First-principles data

rock-salt NbC (space group Fm-3m)
functional: WC
calculated band gap: 0.00 eV
measured: band gap = 0 eV (NaCl type, a metal, no gap)

Li2SeI6 (space group R-3), 2D sheet, 1 layer
functional: rVV10
calculated band gap: 1.50 eV

AlNi4Fe3 (space group I4/mmm)
functional: HSE06
calculated band gap: 0.00 eV

MnTl2Br2Cl4 (space group I4/mmm)
functional: r²SCANh
calculated band gap: 1.11 eV

Heusler SnRu2Mn
functional: r²SCAN+rVV10
remark: not the ground state
calculated band gap: 0.00 eV

Eu2H3Br (space group P-3m1)
functional: HSE06
calculated band gap: 1.02 eV

CdGeP2 (space group Cm)
functional: optB88-vdW
calculated band gap: 0.00 eV
measured: CdGeP2 (I-42d): band gap = 1.72 eV

Al2FeMn, thin film exposing the (110) face, about 8 Å thick
functional: HSE06
calculated band gap: 0.00 eV

Ti2NAs (space group R3m), (11-20) slab, 4.7 Å film
functional: HSE06
calculated band gap: 0.20 eV

Ni3GeSe4 (space group I-42m), (100) surface, 13.4 Å film
functional: r2SCAN
calculated band gap: 0.00 eV

Zr2ZnAl, (100) film, about 11 Å thick ({110} on the underlying tetragonal axes), with In for the outermost Al
functional: HSE06
calculated band gap: 0.00 eV

Al4Co3 (space group R-3m), (10-11) slab, 10.2 Å film
functional: PBEsol
calculated band gap: 0.00 eV

TaO2 (space group P21/c), (010) slab, 7.2 Å film
functional: HSE06
calculated band gap: 1.17 eV
measured: TaO2 (P42/mnm): band gap = 0.3 eV (film, spectroscopic ellipsometry)

CuZr4Se4S4 (space group F-43m), (001) slab, 15.6 Å film
functional: TM
calculated band gap: 0.00 eV

Rh2Ta (space group Pnma), (001) slab, 8.2 Å film
functional: HSE06
calculated band gap: 0.00 eV

InZnZr4C2 (space group P-6m2), (11-20) slab, 6.6 Å film
functional: r2SCAN
calculated band gap: 0.00 eV